Crystal & Symmetry & System & experiment & Theory & Remark & Result \\
\hline
NbMoS2Se2 & P3m1 & Sb substituting for Mo, 1 in 4 & - & r2SCAN+D3(BJ) & - & unit-cell edge length a 3.399 Å; lattice constant c 12.43 Å; average distance from the dopant site to its 6 nearest neighbors 2.631 Å; relative variation of the volume per atom 4.290 % \\
ordered Sc$_{0.5}$Al$_{0.5}$N & R$\bar{3}$m & (10$\bar{1}$0) face, t$_{film}$ = 5.3 Å & - & GGA-PBE & - & ionization potential 4.5 eV \\
BiF$_5$ & I4/m & neutral F vacancy (1-fold site), 24-site supercell & - & PBE+D3(BJ) & - & total magnetization of the cell 1 μB; largest on-site spin moment 0.266 μB \\
TiSi & Cmmm & neutral Ti vacancy, supercell of 32 atoms, under silicon-rich conditions & - & MACE-MPA-0 (machine-learned potential) & - & defect formation enthalpy ΔH$_f$ 0.1 eV \\
pyrite-type PdSe$_2$ & - & substitutional As on the Se site, 1 out of 16 & - & PW91 & - & DOS within ~0.4 eV of E$_F$ 0.542 states/eV per atom \\
hcp La & P6$_3$/mmc & (0001) face, t$_{film}$ = 9.1 Å & - & GGA-PBE & - & surface energy σ 0.7 J m⁻² \\
MnFePtGa & F-43m & - & - & GGA-PBE & - & unit-cell edge length a 5.989 Å; D$_{calc}$ 11.61 g/cm^3; nearest-neighbor distance averaged over all atoms 2.593 Å; minimum distance between any two atoms 2.593 Å \\
YbMg$_2$SbBi & P3m1 & - & - & GGA-PBE & doubtful & one-third of the trace of the high-frequency dielectric tensor 12.74; long-wavelength refractive index n$_∞$ averaged over polarisation directions 3.570 \\
D0a TaNi$_3$ & - & (001) face, t$_{film}$ = 4.5 Å & - & GGA-PBEsol & - & surface energy σ 2.9 J m⁻² \\
La$_2$YLuO$_6$ & P3m1 & - & - & SevenNet-0 (machine-learned potential) & without LO-TO splitting & maximum zone-center phonon frequency (no LO-TO splitting) 552 cm⁻¹ \\
NbWMo$_2$S$_8$ & P$\bar{6}$m2 & - & - & optB88-vdW & - & DOS within ~0.4 eV of E$_F$ 0.191 states/eV per atom; Voigt–Reuss–Hill shear modulus 35.53 GPa; E$_{Hill}$ 89.25 GPa; elastic stiffness coefficient c$_{11}$ 214.8 GPa; elastic stiffness coefficient c$_{12}$ 62.95 GPa; elastic stiffness coefficient c$_{13}$ 12.45 GPa \\
hcp Al & - & (10$\bar{1}$0) face, t$_{film}$ = 12.4 Å & - & GGA-PBEsol & - & DOS within ~0.4 eV of E$_F$ 0.472 states/eV per atom \\
BiSb$_3$Se$_2$Te$_4$ & - & neutral Se vacancy (next to 1 Bi and 5 Sb) in a sheet, 20-site supercell & - & PBE+D3 & - & electron affinity 4.1 eV \\
HfZrMo$_2$C$_4$ & C2/m & (010) face, t$_{film}$ = 7.9 Å & - & GGA-PBE & - & DOS within ~0.2 eV of E$_F$ 0.527 states/eV per atom \\
NbO$_2$ & P6$_3$/mmc & free-standing 2D crystal, layer count 1 & - & PBE+D3(BJ) & - & work function 7.0 eV \\
pyrite-type SnO$_2$ & Pa$\bar{3}$ & (001) face, t$_{film}$ = 7.7 Å & SnO2 (P42/mnm): electron affinity 4.8 eV & GGA-PBE & - & electron affinity 6.7 eV \\
TiSi$_3$C$_4$ & P3m1 & (11$\bar{2}$0) face, t$_{film}$ = 7.8 Å & - & TPSS & - & ionization potential 4.6 eV \\
Sn2PtSSe5 & Cm & - & - & PBE+D3(BJ) & - & effective mass of electrons 0.37 m0 \\
NiSbSe & P213 & neutral Se-on-Ni antisite, 24-atom cell, from the pure elements & - & r²SCAN & - & defect formation enthalpy ΔH$_f$ 1.8 eV \\
KMgAs & P4/nmm & - & a = 4.546, c = 7.716 Å & GGA-PBEsol & - & unit-cell edge length a 4.525 Å; lattice constant c 7.738 Å; D$_{calc}$ 2.899 g/cm^3; nearest-neighbor distance averaged over all atoms 2.956 Å; average nearest-neighbor distance around As (CN = 4) 2.714 Å \\
Ga$_2$AlAs$_3$ & P3m1 & (11$\bar{2}$0) face, t$_{film}$ = 8.0 Å & - & PBE+D3 & - & computed bandgap energy 1.0 eV \\
ordered WSe$_{1.5}$Te$_{0.5}$ & - & free-standing 2D crystal & - & GLLB-SC & - & effective mass of electrons 0.34 m0 \\
hexagonal diamond Si & P63/mmc & (10-10) surface, 6.6 Å film, hydrogen-capped & - & GGA-PBE & - & surface formation energy with respect to the bulk and H$_2$ molecules 0.099 J m⁻² \\
SrAg$_2$ & Imma & - & volume 25.57 Å³/atom (diffraction) & GGA-PBE & - & average volume per atom 26 Å^3/atom \\